Simulation summary

As measured, As (R-3m) has a highest zone-centre phonon of 256 cm⁻¹ (at room temperature, by Raman spectroscopy, on a single crystal). With PBE+D3(BJ), we obtain for rhombohedral arsenic (+2.4% uniaxial deformation along [1-100]) (remark: without LO-TO splitting) an ω_max(Γ) of 235 cm-1.

With PBE+U, we obtain for Ba₂CoGaO₅ in Ima2 a unit-cell parameter a of 17.51 Å, a b of 5.676 Å and a unit-cell parameter c of 5.535 Å.

Calculations on Hg2B2O5 in P-1 with PBEsol (remark: doubtful: it relaxed to a cell whose proportions differ from the given one's by over 8%) yield a formation energy per atom of -1.49 eV per atom.

Calculations on Na₂NiV₂F₁₄ in C2/m with PBE+U yield a unit-cell parameter a of 8.788 Å, a b of 6.550 Å, a unit-cell parameter c of 9.098 Å and a cell angle beta (conventional cell) of 93.70 degrees.

With PBEsol, we obtain for LuYAl₂O₆ in Fm-3m a unit-cell parameter a of 7.315 Å, a calculated density of 7.021 g cm⁻³ and a mean distance to the closest neighbouring atom of 1.980 Å.

With LDA, we obtain for ordered Sr₀.₅Ca₀.₅SnO₃ in I-42m (remark: without LO-TO splitting) an ω_max(Γ) of 772 cm-1.

Calculations on Si3GeSn2 in Cm (-2.25% uniaxial strain along [001], other dimensions held) with PBEsol yield an energy relative to the unstrained structure of 5.287 meV per atom and a σ (uniaxial, tension positive) of -2.994 GPa.

Calculations on Nb₂O₅ (niobia) in P2/m with optB88-vdW yield a structural energy difference relative to the Pmmn form of 19.98 meV per atom.

With PBE, we obtain for dhcp Al in P63/mmc (+3% biaxial strain in the (0001) plane) a lowest zone-center optical phonon frequency (negative if imaginary) of 88.13 cm-1.

Calculations on Ba2FeTaO6 in P4/mmm with PET-OMat-S (machine-learned potential) (remark: not the ground state) yield a C44 of 96.47 GPa, a ν_VRH of 0.235, an isotropic aggregate VP of 6.033 km/s, a polycrystalline transverse sound velocity of 3.551 km/s and a θD from the mean sound velocity of 487.4 K.

With PBE, we obtain for ZrNbTi₂O₈ in C222 a maximum site-projected spin moment of 0.239 μ_B.

With TASK, we obtain for K₂CuSb in Cmcm (biaxially strained by -2% in the (001) plane) a calculated bandgap energy of 1.89 eV.

With B3LYP, we obtain for ordered Hg₀.₅Zn₀.₅Se₀.₂₅S₀.₂₅Te₀.₅ in P3m1 a calculated bandgap energy of 0.91 eV.

Calculations on Ge5HfN8 in Pm with PBE (remark: doubtful) yield a hole effective mass (harmonic mean over directions) of 1.601 m_0.

Calculations on Au₇Cu₃ in C2 (biaxially strained by +3% in the (100) plane) with PBE (remark: doubtful: the k-mesh, or the interpolation on it, may be too coarse) yield an electronic DOS in a window of about ±0.2 eV centered on the Fermi energy of 0.348 states/eV per atom.

Calculations on Al₃P₂Sb in Imm2 (in the Ga₃P₂Sb lattice) with r2SCAN0 yield a calculated direct band gap of 2.343 eV.

With PBE0@PBE, we obtain for a two-dimensional (2D) nanosheet of ordered In₀.₅Ga₀.₅Se₀.₅Te₀.₅ (+1.2% equibiaxial in-plane strain) (remark: doubtful) a VBM depth below vacuum of 5.77 eV.

Experimentally, InSe (gamma (layered), R3m) has a highest zone-centre phonon of 227 cm⁻¹ (Raman). With PET-OMAD-S+D3(BJ) (machine-learned potential), we obtain for monoclinic indium(II) selenide (remark: doubtful: it relaxed to a cell whose proportions differ from the given one's by over 8%; without LO-TO splitting) an ω_max(Γ) of 221 cm-1.

With SevenNet-0 (machine-learned potential), we obtain for CoCu in Pm-3m a GH of 44.32 GPa, a VRH Young's modulus of 123.2 GPa, a structural energy difference relative to the Cmmm form of 51.68 meV per atom and a ν_VRH of 0.390.

With PBEsol, we obtain for CuNbO₂S in Cc a calculated density of 5.566 g cm⁻³, a mean distance to the closest neighbouring atom of 1.995 Å, a unit-cell parameter a of 9.407 Å, a b of 5.411 Å, a unit-cell parameter c of 6.670 Å and a cell angle beta (conventional cell) of 129.2 degrees.

With B3LYP, we obtain for CdAs₂ (cadmium diarsenide) in I4₁22 ((001) in-plane biaxial strain of +2%, no out-of-plane cell relaxation) a calculated direct band gap of 1.684 eV.

With HSE06, we obtain for Hf₂GeTiO₈ in C222 a calculated bandgap energy of 4.57 eV.

Calculations on Sc₂AsPO₈ in I-4m2 (biaxially strained by +0.75% in the (001) plane) with PET-OMat-S (machine-learned potential) yield an average volume per atom of 11.5 Å^3/atom.

With PBE, we obtain for Hg2ZnTe3 in C2 (-0.5% uniaxial strain along [100]) a unit-cell parameter a of 7.480 Å, a b of 4.938 Å, a unit-cell parameter c of 10.38 Å, a calculated density of 7.380 g cm⁻³, a mean distance to the closest neighbouring atom of 2.709 Å and a shortest Te nearest-neighbour distance of 2.684 Å.

With RPBE, we obtain for B2 NiZr an electronic DOS in a window of about ±0.2 eV centered on the Fermi energy of 1.126 states/eV per atom and an average electron speed at the Fermi level of 4.416 10⁵ m/s.

Measurements on SiO2 (P3221) find a band gap of 8.9 eV (hexagonal, direct). With LDA, we obtain for α-quartz silicon dioxide a calculated bandgap energy of 5.78 eV.

Calculations on ordered NiGe₀.₅Si₀.₅ in Pmn2₁ (biaxially strained by +2% in the (010) plane) with PBE yield a unit-cell parameter a of 3.471 Å, a b of 5.229 Å, a unit-cell parameter c of 5.847 Å, a calculated density of 6.827 g cm⁻³, a mean distance to the closest neighbouring atom of 2.329 Å and a shortest Ge nearest-neighbour distance of 2.366 Å.

Calculations on 4H-zinc(II) sulfide in P6₃mc (input structure: variant 2 in space group P63mc) with PBE yield an energy per atom referenced to form 1 in space group P63mc of 0.67 meV per atom.

With PBEsol, we obtain for PdRu₅GeSi₅ in P4mm an average volume per atom of 13.4 Å^3/atom.

As measured, InS (Pnnm) has a volume of 23.29 Å³/atom (diffraction). With PET-OMAD-S+D3(BJ) (machine-learned potential), we obtain for InS in P63/mmc an average volume per atom of 24.7 Å^3/atom.

When MgS (Fm-3m) is measured, the electronic permittivity is 5.1 (rock salt). Calculations on rock salt magnesium sulphide in Fm-3m with r2SCAN+D3(BJ)-ATM yield a one-third of the trace of the high-frequency dielectric tensor of 4.902.

Calculations on NaHMn₂O₅ in Cm with PBE (remark: not the ground state) yield an electronic DOS in a window of about ±0.2 eV centered on the Fermi energy of 0.139 states/eV per atom, a spin polarisation of the electronic states near the Fermi level of 88.34 % and a maximum site-projected spin moment of 2.491 μ_B.